Calculated properties

crystal & space group & case & theory & calculated energy band gap [eV] & expt. \\
\hline
BaAl2Ga2O7 & P63/m & at 6 GPa & optB88-vdW & 4.32 & - \\
NbPt4Se8Te2 & P3m1 & +0.8% biaxial strain in the (0001) plane & optB88-vdW & 0.00 & - \\
CO2 & Pa-3 & +1.5% uniaxial strain along [110] & r2SCAN+D3(BJ) & 7.47 & - \\
HO2PbV & P4/mmm & - & DFT (PBEsol) & 0.00 & - \\
NaBaLaBr6 & P3 & -0.5% biaxial strain in the (0001) plane & M08-HX & 7.25 & - \\
FeBi2F8 & C2/m & - & DFT (LDA) & 0.00 & - \\
Mn8Ge & I4/mmm & +1.6% biaxial strain in the (001) plane & DFT (PBEsol) & 0.00 & - \\
ReS3Se3W2 & Cm & - & DFT (LDA) & 0.00 & - \\
TiS2 & R-3m & - & rev-vdW-DF2 & 0.00 & TiS2 (C6 (CdI2 type), P-3m1): optical gap = 0.7 eV (298 K, near-stoichiometric, slightly Ti-rich) \\
C8H26Al2N4 & P-1 & - & revM06 & 6.66 & - \\
InAlP2 & P3m1 & - & HSE06@PBE & 2.04 & Al0.5In0.5P (alloy, F-43m): smallest direct gap = 2.69 eV (film, 5 K) \\
α-krypton difluoride & - & at 1 GPa & DD-r2SCANH & 8.01 & - \\